First-principles data

We ran r2SCAN0 on AgAlO2 (No. 194) (remark: without LO-TO splitting) and found that its highest Γ-point phonon frequency is 847 cm-1. Experimentally, AgAlO2 (3-layer polytype, R-3m) has a highest zone-centre phonon of 711 cm⁻¹ (powder, Raman).